DFT results

Calculations on MgZn3Te4 [P-43m] with r²SCAN yield a calculated band gap of 1.89 eV. In the lab, MgZn3Te4 (alloy, F-43m) shows a band gap of 2.4 eV (UV-vis-NIR transmittance).

Calculations on CaFeO3 [Pm-3m] (on the lattice of BaFeO3) with rVV10+U yield a density of states within about 0.2 eV of the Fermi level of 0.356 states/eV per atom, a spin polarisation near the Fermi level of -7.26 % and a largest spin moment on one atom of 3.739 μB. Measurements on CaFeO3 (Pnma) find an ordered moment of 3.5 μB (for Fe, the larger of two Fe moments, in a spiral model, at 15 K, by neutron diffraction, on a powder).

Calculations on orthorhombic dicalcium stannate [Pbam] (+1.5% biaxial strain in the (001) plane) with HSE06 yield a longest distance from Ca to its first shell of neighbours of 2.827 Å and a strain normal to the (001) plane of -0.769 %.

Calculations on rhombohedral La2AsTe [R-3m] (-0.5% biaxial strain in the (11-20) plane) with PET-OMat-S (machine-learned potential) yield a lowest optical phonon at the zone centre (negative if imaginary) of 95.41 cm⁻¹.

With r²SCAN, we obtain for cubic tungsten triselenide [Pm-3m] a highest zone-centre vibration of the computed cell of 312.4 cm⁻¹.

With PBEsol, we obtain for cubic Fr2MoCuI6 [Fm-3m] (at 0.5 GPa) (remark: not the ground state; without LO-TO splitting) a highest zone-center phonon frequency of 171 cm⁻¹.

Calculations on rhombohedral Hf3Al4B2 [R32] with optB88-vdW yield a bulk modulus of 130 GPa.

With r2SCAN+SOC, we obtain for monoclinic Ba2SrCdS4 [P2/m] a formation energy of -1.95 eV per atom.

With r²SCAN, we obtain for monoclinic Pb3Ge3S2Se2Te2 [Cm] a mean electron effective mass of 0.31 electron masses.

Calculations on rhombohedral indium(II) telluride [R-3m] (-0.8% biaxial strain in the (0001) plane) with rev-vdW-DF2 yield a volume of 36.0 Å³ per atom. Experiment gives unstrained InTe (Fm-3m) a volume of 29.22 Å³/atom (diffraction).

Calculations on rock-salt CaTe [Fm-3m] with PBEsol yield a bulk modulus of 41 GPa. In the lab, it shows a bulk modulus of 41.8 GPa (high-pressure X-ray diffraction).

Calculations on MgZn4Se4Te [Imm2] with PBEsol yield a transverse speed of sound in a polycrystal of 2.183 km/s and an elastic Debye temperature of 251.7 K.